Calculated properties

crystal	space group	system	functional	V/N [A^3/atom]	observed
Hf3NbO8	P-4m2, #115	(110) plane strained biaxially by +0.8%	GGA-PBE	11.2	-
trigonal Te	P3121, #152	-	PET-OMAD-S (machine-learned potential)	31.8	volume 34.00 Å³/atom (diffraction)